Simulation summary

Q: What does MACE-MPA-0+D3(BJ) (machine-learned potential) give for LuVPO in Pmma (+2% biaxial strain in the (100) plane)?
A: The cell volume per atom is 17.1 Å³/atom.

Task: estimate the PET-OMat-S (machine-learned potential) result for tetragonal Sc₃IrZn₂ intermetallic in I4/mmm (ordered I4/mmm structure with 56% unlike-atom pairs).
Answer: cell volume per atom 18.0 Å³/atom

Q: What does r²SCAN give for trigonal Sc₃As₂Te in P3̄m1?
A: The cell volume per atom is 22.2 Å³/atom.

Experimentally, Y2C (R-3m) has a volume of 22.71 Å³/atom (diffraction).
Task: estimate the SevenNet-l3i5 (machine-learned potential) result for anti-CdCl2-type diyttrium carbide.
Answer: cell volume per atom 23.1 Å³/atom

Task: estimate the PET-OMat-S+D3(BJ) (machine-learned potential) result for Cu2HgSnSSe3 in Cm (-1% uniaxial strain along [001]).
Answer: cell volume per atom 23.4 Å³/atom

Q: What does GGA-PBEsol give for Hg2CuTi-type GaFeTi₂?
A: The cell volume per atom is 13.5 Å³/atom.

Task: estimate the PET-OMat-S (machine-learned potential) result for orthorhombic Ta₅Ni intermetallic in Cmmm.
Answer: cell volume per atom 17.0 Å³/atom

Task: estimate the r²SCAN result for tetragonal manganese iron gallium nitride (Mn₂FeGaN) in P4/mmm.
Answer: cell volume per atom 12.1 Å³/atom

Task: estimate the r²SCAN result for orthorhombic NbRh₅ intermetallic in Cmmm.
Answer: cell volume per atom 14.3 Å³/atom

In the lab, C6H12O2 (P-1) shows a volume of 8.85 Å³/atom (150 K, diffraction).
Task: estimate the r2SCAN+D3(BJ)-ATM result for triclinic C₆H₁₂O₂ in P1̄.
Answer: cell volume per atom 8.3 Å³/atom

Task: estimate the PET-OMAD-S (machine-learned potential) result for hexagonal calcium platinum boride (CaPt₆B₂) in P6/mmm (at a pressure of 1.5 GPa).
Answer: cell volume per atom 16.0 Å³/atom

Q: What does GGA-PBEsol give for Zr2SiC in P63/mmc?
A: The cell volume per atom is 15.7 Å³/atom.

Task: estimate the r²SCAN result for rhombohedral yttrium nitride (Y₄N₃) in R3̄m (at a pressure of 8 GPa).
Answer: cell volume per atom 16.3 Å³/atom

As measured, C24H28N2O4 (C2/c) at ambient pressure has a volume of 9.47 Å³/atom (173 K, diffraction).
Task: estimate the r2SCAN+rVV10 result for C24H28N2O4 in C2/c (at 2 GPa).
Answer: cell volume per atom 8.0 Å³/atom

Q: What does GGA-PBEsol give for monoclinic Pb₆SSeTe₄ in Cm?
A: The cell volume per atom is 31.2 Å³/atom.

Task: estimate the GGA-PBEsol result for tetragonal VSn₄ intermetallic in I4̄2m.
Answer: cell volume per atom 23.6 Å³/atom